Relaxed structures from a DFT study of interstitial Pd in Sb2Se3 (Pnma)

They can include metastable forms and reference structures, such as a clean host or a free molecule. Learned potentials proposed many of the starting structures, and made any amorphous part.

A periodic cell (PdSb24Se36, charge -2), relaxed in HSE06:
61
Lattice="0 0 -11.609 0 -11.9659 0 -12.0115 0 0" pbc="T T T"
Sb -4.326 -4.863 -11.315
Sb -4.342 -1.099 -11.341
Se -10.307 -1.186 -11.16
Se -10.413 -8.977 -11.145
Se -10.3 -4.874 -11.093
Sb -3.938 -8.958 -10.981
Sb -0.05 -10.699 -10.12
Se -6.483 -8.973 -10.11
Sb -0.051 -7.262 -10.078
Se -6.611 -5.012 -10.12
Se -6.619 -0.972 -10.117
Sb -11.596 -3.011 -9.913
Se -3.497 -2.981 -9.432
Se -3.469 -11.015 -9.279
Se -3.468 -6.914 -9.274
Pd -1.793 -8.984 -9.196
Se -9.626 -10.924 -8.088
Se -9.611 -7.055 -8.083
Se -9.545 -2.988 -8.038
Sb -5.652 -10.922 -7.766
Sb -5.656 -6.956 -7.759
Sb -5.595 -2.958 -7.804
Se -0.694 -5.019 -7.215
Se -0.707 -0.93 -7.186
Se -0.658 -8.974 -6.887
Sb -10.103 -8.997 -6.379
Se -4.495 -8.937 -6.405
Sb -10.284 -5.05 -6.372
Se -4.469 -4.939 -6.439
Sb -10.28 -0.977 -6.369
Se -4.464 -0.97 -6.448
Sb -1.719 -2.967 -5.354
Sb -1.753 -11.003 -5.301
Sb -1.744 -6.895 -5.299
Se -7.539 -3.014 -5.167
Se -7.497 -11.019 -5.117
Se -7.506 -6.994 -5.109
Se -11.372 -2.983 -4.341
Se -11.446 -10.989 -4.151
Se -11.426 -6.932 -4.172
Sb -6.366 -9.006 -3.758
Sb -6.384 -4.998 -3.786
Sb -6.358 -1.038 -3.798
Se -2.559 -8.942 -3.495
Se -2.487 -4.902 -3.472
Se -2.496 -1.058 -3.474
Sb -0.283 -8.95 -2.286
Se -8.479 -8.979 -2.203
Se -8.508 -4.994 -2.213
Se -8.475 -1.009 -2.216
Sb -0.267 -1.06 -2.061
Sb -0.268 -4.884 -2.034
Se -5.337 -11.001 -1.535
Se -5.334 -6.949 -1.54
Se -5.367 -2.982 -1.42
Se -1.494 -10.997 -0.774
Se -1.492 -6.907 -0.742
Se -1.493 -2.981 -0.567
Sb -7.639 -10.996 -0.398
Sb -7.613 -7.026 -0.374
Sb -8.051 -3.035 -0.365

A periodic cell (PdSb24Se36, charge +2, net moment 2 μB), relaxed in HSE06:
61
Lattice="0 0 -11.609 0 -11.9659 0 -12.0115 0 0" pbc="T T T"
Sb -4.317 -4.975 -11.258
Sb -4.367 -8.992 -11.109
Sb -4.386 -0.963 -11.123
Se -10.433 -9.135 -10.885
Se -10.473 -5.007 -10.918
Se -10.434 -0.875 -10.883
Pd -8.464 -10.988 -10.284
Se -6.709 -5.004 -10.22
Se -6.737 -8.986 -9.999
Se -6.739 -1.004 -9.995
Sb -11.784 -10.979 -9.513
Sb -11.564 -7.006 -9.532
Sb -11.566 -3.001 -9.521
Se -3.49 -10.971 -9.351
Se -3.565 -6.993 -9.427
Se -3.577 -2.982 -9.434
Se -9.464 -6.997 -7.968
Se -9.464 -2.97 -7.966
Se -9.629 -10.969 -7.949
Sb -5.619 -10.949 -7.788
Sb -5.642 -6.946 -7.765
Sb -5.642 -2.997 -7.759
Se -0.591 -4.973 -7.351
Se -0.634 -8.936 -7.232
Se -0.636 -1.007 -7.23
Se -4.426 -4.965 -6.457
Se -4.478 -8.912 -6.429
Se -4.479 -1.013 -6.434
Sb -10.278 -4.983 -6.238
Sb -10.317 -8.896 -6.125
Sb -10.318 -1.062 -6.127
Sb -1.725 -10.931 -5.373
Se -7.499 -11.025 -5.251
Sb -1.745 -6.925 -5.318
Sb -1.752 -2.973 -5.32
Se -7.53 -6.97 -5.192
Se -7.536 -3.087 -5.19
Se -11.414 -10.956 -4.28
Se -11.381 -6.944 -4.307
Se -11.388 -3.007 -4.307
Sb -6.316 -8.997 -3.98
Sb -6.311 -1.06 -3.979
Sb -6.364 -5.022 -3.803
Se -2.5 -8.925 -3.578
Se -2.515 -0.99 -3.58
Se -2.482 -4.961 -3.524
Se -8.59 -8.918 -2.481
Se -8.588 -1.1 -2.48
Se -8.528 -5.007 -2.237
Sb -0.401 -8.94 -1.98
Sb -0.414 -0.94 -1.99
Sb -0.389 -4.939 -1.88
Se -5.341 -10.984 -1.673
Se -5.416 -7.033 -1.485
Se -5.418 -2.965 -1.475
Sb -7.805 -10.993 -1.144
Se -1.572 -10.918 -0.64
Se -1.518 -6.951 -0.573
Se -1.523 -2.922 -0.578
Sb -7.757 -6.967 -0.441
Sb -7.771 -3.067 -0.448

A periodic cell (PdSb24Se36, charge +4), relaxed in DD-RSH-CAM:
61
Lattice="0 0 -11.609 0 -11.9659 0 -12.0115 0 0" pbc="T T T"
Sb -4.335 -4.997 -11.269
Sb -4.381 -9.045 -11.082
Sb -4.423 -0.965 -11.095
Se -10.321 -9.257 -10.883
Se -10.458 -5.003 -10.914
Se -10.342 -0.756 -10.907
Pd -8.494 -10.997 -10.372
Se -6.738 -5.029 -10.211
Se -6.81 -9.061 -9.971
Se -6.833 -0.955 -9.964
Sb -11.8 -10.971 -9.46
Sb -11.499 -3.013 -9.452
Sb -11.49 -6.967 -9.44
Se -3.611 -7.044 -9.417
Se -3.634 -2.983 -9.426
Se -3.484 -10.999 -9.323
Se -9.552 -10.986 -8.025
Se -9.371 -2.957 -7.961
Se -9.361 -7.018 -7.949
Sb -5.628 -10.968 -7.736
Sb -5.67 -6.966 -7.719
Sb -5.678 -3.023 -7.705
Se -0.478 -4.997 -7.526
Se -0.598 -8.936 -7.26
Se -0.606 -1.024 -7.262
Se -4.436 -4.983 -6.454
Se -4.462 -8.913 -6.398
Se -4.467 -1.051 -6.404
Sb -10.191 -4.976 -6.256
Sb -10.288 -8.877 -6.1
Sb -10.291 -1.078 -6.115
Sb -1.694 -10.941 -5.412
Se -7.476 -11.048 -5.263
Sb -1.735 -6.948 -5.278
Sb -1.755 -2.966 -5.275
Se -7.532 -6.996 -5.155
Se -7.546 -3.094 -5.153
Se -11.396 -10.973 -4.281
Se -11.323 -6.945 -4.338
Se -11.341 -3.025 -4.35
Sb -6.272 -9.021 -3.993
Sb -6.268 -1.074 -3.994
Sb -6.358 -5.04 -3.738
Se -2.482 -8.927 -3.589
Se -2.51 -1.01 -3.587
Se -2.443 -4.978 -3.507
Se -8.606 -8.953 -2.493
Se -8.603 -1.106 -2.484
Se -8.559 -5.033 -2.236
Sb -0.375 -8.967 -1.982
Sb -0.403 -0.945 -1.978
Sb -0.352 -4.953 -1.798
Se -5.334 -11.005 -1.676
Se -5.428 -7.059 -1.484
Se -5.437 -2.99 -1.463
Sb -7.796 -11.012 -1.216
Se -1.591 -10.931 -0.657
Se -1.531 -2.923 -0.563
Se -1.491 -6.981 -0.541
Sb -7.775 -6.982 -0.431
Sb -7.802 -3.113 -0.431

A periodic cell (PdSb24Se36, charge +3, net moment 1 μB), relaxed in DD-RSH-CAM:
61
Lattice="0 0 -11.609 0 -11.9659 0 -12.0115 0 0" pbc="T T T"
Sb -4.31 -4.979 -11.26
Sb -4.331 -8.992 -11.072
Sb -4.39 -0.969 -11.102
Se -10.402 -9.216 -10.905
Se -10.467 -5.016 -10.916
Se -10.454 -0.874 -10.917
Pd -8.513 -10.995 -10.34
Se -6.712 -5.018 -10.203
Se -6.728 -8.998 -9.983
Se -6.779 -0.98 -9.989
Sb -11.812 -10.998 -9.502
Sb -11.54 -7.007 -9.484
Sb -11.568 -3.015 -9.51
Se -3.554 -6.993 -9.393
Se -3.602 -2.985 -9.413
Se -3.472 -10.988 -9.326
Se -9.576 -10.995 -8.037
Se -9.404 -7.025 -7.975
Se -9.432 -2.975 -7.988
Sb -5.628 -10.958 -7.771
Sb -5.644 -6.956 -7.732
Sb -5.666 -3.022 -7.712
Se -0.541 -5.019 -7.423
Se -0.614 -8.954 -7.253
Se -0.626 -1.02 -7.252
Se -4.466 -8.921 -6.405
Se -4.43 -4.971 -6.418
Se -4.475 -1.032 -6.413
Sb -10.227 -4.991 -6.264
Sb -10.297 -8.886 -6.12
Sb -10.303 -1.101 -6.139
Sb -1.708 -10.948 -5.382
Se -7.483 -11.041 -5.26
Sb -1.728 -6.941 -5.312
Sb -1.741 -2.985 -5.3
Se -7.54 -6.999 -5.156
Se -7.547 -3.08 -5.155
Se -11.397 -10.976 -4.275
Se -11.328 -6.965 -4.336
Se -11.335 -3.02 -4.345
Sb -6.28 -9.018 -3.989
Sb -6.271 -1.064 -3.992
Sb -6.363 -5.037 -3.75
Se -2.485 -8.929 -3.583
Se -2.504 -1.024 -3.583
Se -2.432 -4.981 -3.513
Se -8.582 -8.961 -2.455
Se -8.581 -1.083 -2.448
Se -8.547 -5.029 -2.22
Sb -0.374 -8.964 -1.988
Sb -0.39 -0.946 -1.975
Sb -0.339 -4.957 -1.819
Se -5.308 -10.99 -1.651
Se -5.407 -7.043 -1.481
Se -5.426 -2.982 -1.462
Sb -7.761 -11.005 -1.149
Se -1.585 -10.929 -0.657
Se -1.496 -6.97 -0.559
Se -1.519 -2.938 -0.565
Sb -7.745 -6.981 -0.405
Sb -7.786 -3.098 -0.417

A periodic cell (PdSb24Se36, charge +2), relaxed in DD-RSH-CAM:
61
Lattice="0 0 -11.609 0 -11.9659 0 -12.0115 0 0" pbc="T T T"
Sb -4.311 -4.637 -11.264
Sb -4.206 -8.635 -11.078
Sb -4.426 -0.635 -11.135
Se -10.506 -5.218 -10.955
Se -10.629 -1.283 -10.968
Se -10.42 -9.387 -10.935
Pd -8.451 -10.757 -10.272
Se -6.712 -4.776 -10.197
Se -6.545 -8.642 -9.969
Se -6.823 -0.707 -10.013
Sb -11.799 -11.277 -9.585
Sb -11.753 -3.266 -9.629
Sb -11.545 -7.231 -9.511
Se -3.429 -6.679 -9.378
Se -3.645 -2.704 -9.43
Se -3.466 -10.751 -9.338
Se -9.592 -11.182 -8.085
Se -9.573 -3.224 -8.061
Se -9.415 -7.223 -7.997
Sb -5.637 -10.719 -7.803
Sb -5.595 -6.759 -7.842
Sb -5.699 -2.807 -7.696
Se -0.65 -9.162 -7.277
Se -0.608 -5.263 -7.35
Se -0.663 -1.197 -7.308
Se -4.483 -8.713 -6.423
Se -4.443 -4.701 -6.404
Se -4.512 -0.795 -6.431
Sb -10.263 -5.234 -6.274
Sb -10.318 -9.187 -6.18
Sb -10.337 -1.384 -6.212
Sb -1.73 -11.199 -5.386
Sb -1.713 -7.172 -5.41
Se -7.509 -10.837 -5.273
Sb -1.735 -3.219 -5.307
Se -7.546 -6.793 -5.18
Se -7.567 -2.872 -5.179
Se -11.308 -3.203 -4.351
Se -11.401 -11.179 -4.296
Se -11.357 -7.192 -4.331
Sb -6.333 -8.812 -3.964
Sb -6.296 -0.855 -4.005
Sb -6.365 -4.847 -3.793
Se -2.528 -9.148 -3.619
Se -2.449 -5.165 -3.56
Se -2.512 -1.222 -3.591
Se -8.591 -8.772 -2.441
Se -8.575 -0.857 -2.417
Se -8.531 -4.824 -2.218
Sb -0.392 -9.166 -2.121
Sb -0.346 -5.164 -1.904
Sb -0.391 -1.153 -1.941
Se -5.304 -10.728 -1.652
Se -5.361 -6.804 -1.52
Se -5.414 -2.734 -1.482
Sb -7.752 -10.775 -1.076
Se -1.558 -11.111 -0.661
Se -1.462 -7.169 -0.629
Se -1.572 -3.171 -0.614
Sb -7.795 -2.841 -0.463
Sb -7.667 -6.736 -0.37

A periodic cell (PdSb24Se36, charge +1, net moment 1 μB), relaxed in DD-RSH-CAM:
61
Lattice="0 0 -11.609 0 -11.9659 0 -12.0115 0 0" pbc="T T T"
Sb -4.292 -4.691 -11.261
Sb -4.396 -0.701 -11.15
Sb -4.235 -8.685 -11.126
Se -10.49 -5.205 -10.966
Se -10.469 -9.282 -10.902
Se -10.577 -1.244 -10.939
Pd -8.358 -10.643 -10.156
Se -6.688 -4.802 -10.209
Se -6.555 -8.643 -9.977
Se -6.75 -0.785 -10.036
Sb -11.78 -11.239 -9.578
Sb -11.595 -7.213 -9.567
Sb -11.715 -3.241 -9.626
Se -3.468 -10.776 -9.365
Se -3.434 -6.729 -9.409
Se -3.56 -2.764 -9.441
Se -9.633 -11.182 -7.991
Se -9.483 -7.183 -7.995
Se -9.567 -3.208 -8.031
Sb -5.594 -6.777 -7.85
Sb -5.623 -10.746 -7.824
Sb -5.649 -2.81 -7.766
Se -0.661 -9.135 -7.263
Se -0.653 -5.188 -7.276
Se -0.667 -1.189 -7.278
Se -4.476 -8.742 -6.442
Se -4.421 -4.731 -6.432
Se -4.491 -0.808 -6.449
Sb -10.324 -9.192 -6.18
Sb -10.293 -5.218 -6.24
Sb -10.337 -1.338 -6.186
Sb -1.74 -11.181 -5.363
Sb -1.733 -7.16 -5.382
Se -7.514 -10.86 -5.266
Sb -1.749 -3.22 -5.325
Se -7.526 -6.807 -5.221
Se -7.536 -2.91 -5.224
Se -11.4 -11.159 -4.29
Se -11.387 -7.167 -4.296
Se -11.36 -3.186 -4.297
Sb -6.314 -0.885 -3.987
Sb -6.351 -8.834 -3.946
Sb -6.344 -4.864 -3.85
Se -2.525 -9.138 -3.586
Se -2.516 -1.176 -3.568
Se -2.494 -5.15 -3.548
Se -8.596 -8.764 -2.459
Se -8.58 -0.931 -2.467
Se -8.51 -4.836 -2.25
Sb -0.392 -9.128 -2.061
Sb -0.397 -1.131 -1.96
Sb -0.365 -5.136 -1.948
Se -5.346 -10.773 -1.667
Se -5.354 -6.831 -1.536
Se -5.389 -2.767 -1.508
Sb -7.812 -10.819 -1.048
Se -1.547 -11.089 -0.635
Se -1.491 -7.131 -0.622
Se -1.553 -3.14 -0.617
Sb -7.766 -2.839 -0.485
Sb -7.684 -6.754 -0.43

A periodic cell (PdSb24Se36), relaxed in DD-RSH-CAM:
61
Lattice="0 0 -11.609 0 -11.9659 0 -12.0115 0 0" pbc="T T T"
Sb -4.306 -8.959 -11.17
Sb -4.275 -4.978 -11.178
Sb -4.283 -0.99 -11.18
Se -10.535 -9.011 -10.968
Se -10.533 -5.022 -10.987
Se -10.525 -1.017 -10.986
Se -6.65 -8.98 -10.096
Se -6.651 -4.984 -10.108
Se -6.648 -1.002 -10.116
Sb -11.681 -11.012 -9.602
Sb -11.692 -6.985 -9.599
Sb -11.706 -3.014 -9.649
Se -3.508 -10.973 -9.387
Se -3.506 -6.964 -9.378
Se -3.498 -2.989 -9.37
Se -9.501 -11.007 -8.09
Se -9.5 -6.962 -8.102
Se -9.523 -3.003 -8.122
Sb -5.631 -10.944 -7.794
Sb -5.64 -6.941 -7.797
Sb -5.621 -2.962 -7.789
Se -0.623 -4.99 -7.332
Se -0.627 -0.989 -7.315
Se -0.582 -8.978 -7.225
Se -4.471 -8.94 -6.462
Se -4.482 -4.948 -6.437
Se -4.478 -0.973 -6.433
Sb -10.162 -8.976 -6.326
Sb -10.263 -4.948 -6.302
Sb -10.261 -1.057 -6.299
Sb -1.771 -10.937 -5.352
Sb -1.74 -2.981 -5.39
Sb -1.752 -6.973 -5.346
Se -7.509 -10.995 -5.188
Se -7.515 -7.028 -5.181
Se -7.562 -3.029 -5.165
Se -11.37 -2.999 -4.378
Se -11.429 -11.215 -4.304
Se -11.395 -6.774 -4.318
Sb -6.313 -9.008 -3.877
Sb -6.4 -5.016 -3.816
Sb -6.395 -1.037 -3.822
Pd -10.569 -9.024 -3.605
Se -2.481 -8.955 -3.573
Se -2.521 -4.951 -3.595
Se -2.519 -1.02 -3.596
Se -8.439 -8.987 -2.236
Se -8.534 -4.999 -2.226
Se -8.535 -1.003 -2.237
Sb -0.404 -4.928 -1.964
Sb -0.394 -0.997 -1.987
Sb -0.414 -8.933 -1.781
Se -5.398 -10.978 -1.475
Se -5.399 -6.972 -1.477
Se -5.407 -2.998 -1.507
Se -1.606 -11.025 -0.627
Se -1.626 -6.825 -0.579
Se -1.602 -2.964 -0.616
Sb -7.766 -11.017 -0.427
Sb -7.754 -6.966 -0.409
Sb -7.753 -3.006 -0.425

A periodic cell (PdSb24Se36, charge -1, net moment 1 μB), relaxed in DD-RSH-CAM:
61
Lattice="0 0 -11.609 0 -11.9659 0 -12.0115 0 0" pbc="T T T"
Sb -4.268 -4.909 -11.252
Sb -4.27 -1.044 -11.27
Se -10.409 -9.01 -11.103
Sb -4.087 -8.957 -11.079
Se -10.39 -4.976 -11.057
Se -10.382 -1.131 -11.082
Se -6.537 -8.97 -10.105
Se -6.599 -4.989 -10.122
Se -6.601 -0.99 -10.121
Sb -11.927 -10.819 -9.972
Sb -11.906 -7.18 -9.956
Sb -11.644 -3.032 -9.869
Se -3.487 -2.982 -9.406
Se -3.484 -10.993 -9.328
Se -3.472 -6.943 -9.325
Pd -1.731 -8.996 -9.202
Se -9.658 -10.918 -8.105
Se -9.641 -7.052 -8.104
Se -9.554 -3.003 -8.067
Sb -5.66 -10.923 -7.756
Sb -5.652 -6.952 -7.755
Sb -5.614 -2.956 -7.799
Se -0.711 -5.012 -7.254
Se -0.717 -0.938 -7.257
Se -0.656 -8.953 -6.935
Se -4.474 -8.935 -6.42
Sb -10.306 -5.034 -6.362
Se -4.471 -4.942 -6.432
Sb -10.309 -0.993 -6.364
Se -4.47 -0.962 -6.442
Sb -10.139 -8.996 -6.326
Sb -1.73 -2.956 -5.389
Sb -1.761 -10.985 -5.297
Sb -1.762 -6.892 -5.291
Se -7.507 -11.009 -5.153
Se -7.544 -3.022 -5.178
Se -7.516 -7.003 -5.149
Se -11.379 -2.987 -4.352
Se -11.422 -10.991 -4.21
Se -11.421 -6.931 -4.206
Sb -6.355 -9.005 -3.791
Sb -6.381 -5.003 -3.814
Sb -6.358 -1.041 -3.826
Se -2.546 -8.952 -3.5
Se -2.503 -4.893 -3.5
Se -2.5 -1.039 -3.499
Se -8.482 -8.979 -2.221
Sb -0.298 -8.953 -2.176
Se -8.502 -4.989 -2.21
Se -8.474 -1.01 -2.217
Sb -0.283 -4.916 -2.056
Sb -0.28 -1.031 -2.059
Se -5.333 -10.974 -1.522
Se -5.339 -6.972 -1.52
Se -5.375 -2.973 -1.446
Se -1.466 -10.972 -0.708
Se -1.466 -6.927 -0.696
Se -1.502 -2.967 -0.6
Sb -7.664 -10.985 -0.422
Sb -7.658 -7.005 -0.405
Sb -7.849 -3.01 -0.394

A periodic cell (PdSb24Se36, charge -2), relaxed in DD-RSH-CAM:
61
Lattice="0 0 -11.609 0 -11.9659 0 -12.0115 0 0" pbc="T T T"
Sb -4.315 -4.879 -11.291
Sb -4.326 -1.075 -11.303
Se -10.404 -8.979 -11.154
Se -10.33 -1.185 -11.161
Se -10.328 -4.901 -11.087
Sb -3.942 -8.956 -10.99
Sb -12.007 -10.719 -10.062
Se -6.494 -8.972 -10.106
Se -6.622 -5.001 -10.121
Se -6.634 -0.989 -10.114
Sb -12.008 -7.247 -10.02
Sb -11.615 -3.017 -9.895
Se -3.498 -2.983 -9.422
Se -3.48 -11.029 -9.289
Se -3.473 -6.903 -9.286
Pd -1.779 -8.988 -9.197
Se -9.63 -10.913 -8.097
Se -9.617 -7.064 -8.089
Se -9.536 -2.987 -8.055
Sb -5.686 -10.918 -7.78
Sb -5.68 -6.957 -7.772
Sb -5.612 -2.957 -7.789
Se -0.701 -5.02 -7.238
Se -0.718 -0.926 -7.211
Se -0.662 -8.968 -6.884
Sb -10.115 -8.996 -6.354
Se -4.498 -8.936 -6.422
Sb -10.293 -5.037 -6.374
Se -4.475 -4.944 -6.433
Sb -10.295 -0.985 -6.372
Se -4.474 -0.958 -6.446
Sb -1.729 -2.969 -5.374
Sb -1.759 -10.997 -5.293
Sb -1.75 -6.899 -5.293
Se -7.534 -3.018 -5.17
Se -7.502 -11.024 -5.128
Se -7.514 -6.998 -5.124
Se -11.363 -2.985 -4.382
Se -11.436 -10.997 -4.166
Se -11.416 -6.922 -4.185
Sb -6.356 -9.008 -3.777
Sb -6.372 -5 -3.782
Sb -6.341 -1.043 -3.792
Se -2.56 -8.941 -3.492
Se -2.48 -4.892 -3.479
Se -2.492 -1.061 -3.485
Se -8.481 -8.983 -2.21
Sb -0.289 -8.948 -2.237
Se -8.52 -5 -2.221
Se -8.484 -1.002 -2.226
Sb -0.252 -4.883 -2.024
Sb -0.257 -1.061 -2.05
Se -5.329 -10.987 -1.533
Se -5.33 -6.963 -1.538
Se -5.371 -2.98 -1.439
Se -1.472 -10.989 -0.75
Se -1.474 -6.908 -0.72
Se -1.509 -2.977 -0.567
Sb -7.646 -10.993 -0.409
Sb -7.627 -7.016 -0.388
Sb -7.987 -3.026 -0.389

A periodic cell (PdSb24Se36, charge +2, net moment 2 μB), relaxed in DD-RSH-CAM:
61
Lattice="0 0 -11.609 0 -11.9659 0 -12.0115 0 0" pbc="T T T"
Sb -4.311 -4.975 -11.257
Sb -4.356 -8.99 -11.111
Sb -4.375 -0.967 -11.125
Se -10.446 -9.133 -10.894
Se -10.471 -5.009 -10.924
Se -10.447 -0.88 -10.892
Pd -8.468 -10.988 -10.278
Se -6.712 -5.004 -10.214
Se -6.733 -8.979 -9.996
Se -6.733 -1.011 -9.992
Sb -11.804 -10.98 -9.519
Sb -11.579 -7.006 -9.532
Sb -11.58 -3.003 -9.522
Se -3.554 -6.991 -9.419
Se -3.565 -2.984 -9.427
Se -3.479 -10.972 -9.347
Se -9.462 -6.998 -7.975
Se -9.464 -2.97 -7.971
Se -9.642 -10.969 -7.943
Sb -5.624 -10.948 -7.79
Sb -5.65 -6.942 -7.763
Sb -5.65 -3.001 -7.757
Se -0.595 -4.972 -7.353
Se -0.639 -8.934 -7.234
Se -0.641 -1.01 -7.233
Se -4.474 -8.91 -6.425
Se -4.424 -4.965 -6.444
Se -4.475 -1.013 -6.429
Sb -10.272 -4.984 -6.236
Sb -10.312 -8.894 -6.121
Sb -10.313 -1.063 -6.123
Sb -1.732 -10.932 -5.371
Se -7.498 -11.027 -5.261
Sb -1.752 -6.924 -5.316
Sb -1.758 -2.975 -5.318
Se -7.531 -6.97 -5.199
Se -7.537 -3.089 -5.198
Se -11.412 -10.956 -4.274
Se -11.379 -6.943 -4.298
Se -11.386 -3.009 -4.299
Sb -6.305 -8.996 -3.987
Sb -6.3 -1.062 -3.985
Sb -6.354 -5.022 -3.804
Se -2.503 -8.925 -3.57
Se -2.52 -0.99 -3.573
Se -2.489 -4.961 -3.513
Se -8.596 -8.918 -2.49
Se -8.594 -1.099 -2.49
Se -8.535 -5.007 -2.244
Sb -0.391 -8.938 -1.976
Sb -0.404 -0.938 -1.987
Sb -0.377 -4.937 -1.874
Se -5.327 -10.984 -1.688
Se -5.411 -7.034 -1.491
Se -5.413 -2.964 -1.482
Sb -7.798 -10.993 -1.157
Se -1.577 -10.915 -0.635
Se -1.518 -6.949 -0.565
Se -1.523 -2.918 -0.569
Sb -7.762 -6.969 -0.442
Sb -7.776 -3.064 -0.449

A periodic cell (PdSb24Se36, charge +3, atomic moments summing to 0.8 μB), relaxed in r2SCAN+rVV10:
61
Lattice="0 0 -11.609 0 -11.9659 0 -12.0115 0 0" pbc="T T T"
Sb -4.298 -4.973 -11.248
Sb -4.361 -8.977 -11.082
Sb -4.329 -0.949 -11.069
Se -10.454 -9.154 -10.921
Se -10.467 -5.021 -10.925
Se -10.393 -0.816 -10.927
Pd -8.509 -10.972 -10.356
Se -6.718 -4.961 -10.191
Se -6.784 -8.991 -9.965
Se -6.733 -0.969 -9.967
Sb -11.834 -10.981 -9.51
Sb -11.601 -7.008 -9.528
Sb -11.565 -3.005 -9.496
Se -3.556 -6.972 -9.382
Se -3.534 -2.966 -9.382
Se -3.453 -10.94 -9.303
Se -9.563 -10.983 -8.046
Se -9.438 -7.024 -8.01
Se -9.404 -2.969 -8.001
Sb -5.647 -10.918 -7.766
Sb -5.675 -6.895 -7.717
Sb -5.653 -2.969 -7.726
Se -0.562 -4.971 -7.432
Se -0.635 -8.95 -7.267
Se -0.635 -1.016 -7.258
Se -4.469 -8.86 -6.404
Se -4.424 -4.924 -6.405
Se -4.457 -0.973 -6.404
Sb -10.225 -5.003 -6.274
Sb -10.299 -8.893 -6.141
Sb -10.295 -1.1 -6.136
Sb -1.719 -10.965 -5.372
Se -7.489 -10.99 -5.272
Sb -1.745 -6.961 -5.291
Sb -1.746 -3.013 -5.302
Se -7.542 -6.942 -5.176
Se -7.535 -3.033 -5.166
Se -11.391 -10.975 -4.265
Se -11.32 -6.957 -4.334
Se -11.329 -3.011 -4.332
Sb -6.268 -8.959 -4.003
Sb -6.253 -1.011 -3.991
Sb -6.338 -4.979 -3.75
Se -2.499 -8.934 -3.553
Se -2.507 -1.029 -3.566
Se -2.458 -4.988 -3.492
Se -8.606 -8.891 -2.47
Se -8.595 -1.038 -2.463
Se -8.56 -4.957 -2.236
Sb -0.352 -8.963 -1.957
Sb -0.372 -0.951 -1.978
Sb -0.325 -4.961 -1.806
Se -5.301 -10.94 -1.657
Se -5.401 -6.997 -1.475
Se -5.389 -2.932 -1.48
Sb -7.772 -10.947 -1.165
Se -1.59 -10.923 -0.65
Se -1.53 -6.954 -0.554
Se -1.512 -2.925 -0.557
Sb -7.776 -6.908 -0.43
Sb -7.756 -3.011 -0.419

A periodic cell (PdSb24Se36, charge +1, atomic moments summing to 0.8 μB), relaxed in r2SCAN+rVV10:
61
Lattice="0 0 -11.609 0 -11.9659 0 -12.0115 0 0" pbc="T T T"
Sb -4.247 -9.171 -11.16
Sb -4.253 -5.146 -11.19
Sb -4.24 -1.204 -11.119
Se -10.508 -8.886 -11.045
Se -10.494 -4.816 -11.018
Se -10.493 -0.934 -11.026
Se -6.611 -9.157 -10.078
Se -6.618 -5.154 -10.084
Se -6.656 -1.18 -10.083
Sb -11.763 -10.871 -9.791
Sb -11.713 -6.836 -9.762
Sb -11.736 -2.878 -9.666
Se -3.442 -11.14 -9.35
Se -3.433 -7.134 -9.374
Se -3.468 -3.15 -9.334
Se -9.451 -10.959 -8.301
Se -9.427 -6.75 -8.293
Se -9.535 -2.862 -8.069
Sb -5.599 -7.13 -7.872
Sb -5.602 -11.1 -7.745
Sb -5.634 -3.135 -7.739
Se -0.659 -8.791 -7.456
Se -0.667 -4.847 -7.322
Se -0.63 -0.789 -7.29
Sb -10.168 -8.832 -6.877
Se -4.445 -9.093 -6.412
Se -4.505 -5.145 -6.402
Se -4.431 -1.148 -6.391
Sb -10.229 -0.853 -6.3
Sb -10.316 -4.781 -6.237
Sb -1.717 -2.707 -5.44
Sb -1.617 -10.678 -5.343
Sb -1.782 -6.699 -5.316
Se -7.471 -11.194 -5.158
Se -7.539 -3.2 -5.186
Se -7.593 -7.295 -5.112
Pd -9.693 -8.65 -4.405
Se -11.299 -2.826 -4.404
Se -11.237 -10.76 -4.231
Se -11.438 -6.678 -4.172
Sb -6.242 -9.237 -3.781
Sb -6.423 -5.208 -3.773
Sb -6.315 -1.23 -3.841
Se -2.557 -4.747 -3.574
Se -2.431 -0.772 -3.61
Se -2.519 -8.787 -3.533
Se -8.447 -9.167 -2.217
Se -8.571 -5.17 -2.215
Se -8.498 -1.189 -2.242
Sb -0.336 -8.763 -2.007
Sb -0.361 -4.787 -2.044
Sb -0.305 -0.824 -1.951
Se -5.341 -11.157 -1.49
Se -5.353 -7.137 -1.476
Se -5.355 -3.192 -1.49
Se -1.521 -10.798 -0.652
Se -1.525 -6.749 -0.645
Se -1.587 -2.741 -0.636
Sb -7.695 -11.281 -0.385
Sb -7.713 -7.17 -0.382
Sb -7.741 -3.197 -0.448
